Computed values

Formula & Space group & Case & lab value & Theory & Remark & Result \\
\hline
CoBi$_{3}$ & Pnma, No. 62 & In substituting for Bi (site 3 of 3), 4.17% In-doped & - & PBEsol & - & density of states within about 0.4 eV of the Fermi energy 0.653 states/eV per atom \\
NbMo$_{3}$Se$_{8}$ & Pmm2, No. 25 & - & - & r2SCAN+D3(BJ) & - & density ρ 6.745 g/cm3; mean nearest-neighbour distance 2.536 Å; lattice constant a 3.343 Å; unit-cell edge length b 12.87 Å; c lattice constant 5.794 Å; mean interatomic distance between molybdenum and its 6 nearest neighbouring atoms 2.534 Å \\
GaAlNAs & P3m1 & (11-20) surface, 5.4 Å film & - & PBE & - & ionization energy 4.97 eV \\
zinc-blende boron monophosphide & - & - & shear modulus 136 GPa, Young's modulus 324 GPa, C11 315 GPa (293 K), C12 100 GPa (293 K), C44 160 GPa (293 K), Poisson's ratio 0.19 & PBEsol & - & G$_{VRH}$ 163.6 GPa; aggregate Young's modulus Y (VRH) 371.0 GPa; stiffness matrix element C11 345.7 GPa; stiffness matrix element C12 80.41 GPa; stiffness matrix element C44 188.2 GPa; polycrystalline Poisson's ratio ν (Hill average) 0.134 \\
Sr2NCl & R-3m & neutral Sr vacancy, under +1% of biaxial strain in the (0001) plane, 28-atom cell & - & r²SCAN & - & theoretical largest energy gap near the Fermi level 1.808 eV; theoretical HOMO-LUMO energy gap ΔE$_{HL}$ 0.522 eV \\
ZrTi3Si8 & Amm2 & - & - & rev-vdW-DF2 & - & density of states within about 0.4 eV of the Fermi energy 0.288 states/eV per atom \\
V$_{2}$TaMoC$_{4}$ & C2/m, No. 12 & neutral antisite Mo on the vanadium sublattice, supercell size: 32 atoms, reference: pure elements & - & PET-OMAD-S (machine-learned potential) & - & E$_{f}$ 1.16 eV \\
CaPd2As2 & I4/mmm & (100) surface, 6.4 Å film & - & PET-OMAD-S (machine-learned potential) & - & surface energy γ 0.83 J m-2 \\
W2MoSi6 & Fmmm & (110) surface, 3.9 Å film & - & PBEsol & - & density of states within about 0.2 eV of the Fermi energy 0.508 states/eV per atom \\
TiMo3CN & Imm2 & (010) surface, 6.4 Å film & - & PBEsol & - & density of states within about 0.2 eV of the Fermi energy 0.646 states/eV per atom \\
corundum-type diindium trioxide & R-3c, No. 167 & - & volume 12.61 Å³/atom (diffraction) & SevenNet-0 (machine-learned potential) & - & V/N 13.3 A^3/atom \\
Ti$_{2}$Rh$_{3}$Co$_{3}$ & P-4m2, No. 115 & Ni substituting for Co (next to 4 Co, 4 Rh and 4 Ti), 16.7% Ni-doped & - & PBE & doubtful & total spin moment per cell 2.904 Bohr magnetons; maximum site-projected spin moment 0.665 Bohr magnetons \\
Ta$_{4}$CN & P2$_{1}$/m, No. 11 & - & - & LDA & doubtful: it includes the strain energy of another functional's geometry & heat of formation -0.96 eV atom⁻¹ \\
calcium zirconium trioxide & P3m1, No. 156 & (11-20)-oriented surface, film thickness 7.1 Å & - & LDA & - & CBM depth below vacuum 1.31 eV \\
MnP-type nickel monosilicide & - & (100)-oriented surface, film thickness 7.7 Å & - & PBEsol & - & mean nearest-neighbour distance 2.262 Å; film thickness measured between the outermost atomic centers 6.753 Å; separation of the closest pair of atoms 2.227 Å \\
SnSi$_{2}$CGe$_{2}$ & P3m1, No. 156 & - & - & PW91 & - & theoretical HOMO-LUMO energy gap ΔE$_{HL}$ 0.000 eV \\